Computed values

crystal & symmetry & theory & remark & magnetic moment per atom [Bohr magnetons per atom] & observed \\
\hline
Nd$_{2}$MgSe$_{4}$ & Fd$\bar{3}$m & r2SCAN+rVV10 & 4f moments left out & 0.00 & - \\
CuIn$_{2}$AsTe$_{2}$ & I$\bar{4}$m2 & HSE06+D3 & - & 0.00 & - \\
Ag16In7SbB8S32 & I-4 & HSE06 & - & 0.00 & - \\
Ti$_{2}$SnO$_{6}$ & P4$_{2}$/mnm & r2SCAN+rVV10 & - & 0.00 & - \\
MgZr$_{4}$N & C2/c & r²SCAN & the magnetic order is undecided & 0.13 & - \\
Sr$_{16}$Rh$_{8}$Ta$_{7}$AsO$_{48}$ & I4/m & r2SCANh & - & 0.00 & - \\
Fe$_{3}$Co$_{4}$Si & I4/mmm & r²SCAN & - & 1.97 & - \\
Ba$_{2}$Ag$_{2}$Sn & Immm & r²SCAN & - & 0.00 & - \\
DyFeO$_{3}$ orthoferrite & - & r2SCAN+U & 4f moments left out & 0.00 & - \\
InGa3N4 & Pmn21 & r2SCAN+rVV10 & - & 0.00 & - \\
LiCo4O8 & R-3m & r²SCAN & the magnetic order is undecided & 0.00 & - \\
Cu2ZnIn2S5 & Cm & r2SCAN+rVV10 & - & 0.00 & - \\
Pd$_{5}$Be$_{4}$Zn & P4/mmm & r²SCAN & - & 0.00 & - \\
Hg$_{2}$Cd$_{2}$ZnTe$_{5}$ & I$\bar{4}$m2 & HSE06 & - & 0.00 & - \\
K$_{2}$MnF$_{8}$ & Pnma & r2SCAN+rVV10 & the magnetic order is undecided & 0.09 & - \\
Y$_{2}$TiN$_{3}$ & I4/mmm & r²SCAN & - & 0.00 & - \\
ScNbFe$_{4}$ & F$\bar{4}$3m & r²SCAN & - & 1.19 & Sc0.5Nb0.5Fe2 (alloy, P63/mmc): saturation moment per atom = 0.1433 μB (4 K, magnetometry) \\
PbZn31O16Se16 & C2 & r2SCANh & - & 0.00 & - \\
weberite-type calcium pyroantimonate & - & r2SCAN+rVV10 & - & 0.00 & - \\
Ba$_{7}$Ti$_{6}$O$_{19}$ & C2/m & r²SCAN & - & 0.00 & - \\
YPdSb & P4/nmm & r²SCAN & - & 0.00 & - \\
Ba2La2O5 & C2/m & r²SCAN & - & 0.00 & - \\
ZB gallium arsenide & - & r²SCAN & - & 0.00 & - \\
Ba16HfSn7S32 & P1 & r2SCAN+rVV10 & - & 0.00 & - \\
CaZrO3 & Cmcm & r2SCAN+rVV10 & - & 0.00 & - \\
InGaO$_{3}$ & R$\bar{3}$ & r²SCAN & - & 0.00 & - \\
PdSnSe & P213 & r2SCAN+rVV10 & - & 0.00 & - \\
Fe$_{47}$NiGe$_{16}$ & I4/mmm & r²SCAN & - & 1.92 & - \\
DyAgTe$_{2}$ & P$\bar{4}$2$_{1}$m & r²SCAN & 4f moments left out & 0.00 & - \\
Rh3Tl2S2 & R-3m & r2SCAN+rVV10 & - & 0.00 & - \\
IrSb$_{2}$ & Pa$\bar{3}$ & r²SCAN & - & 0.00 & - \\
potassium barium phosphate & Pnma & r²SCAN & - & 0.00 & - \\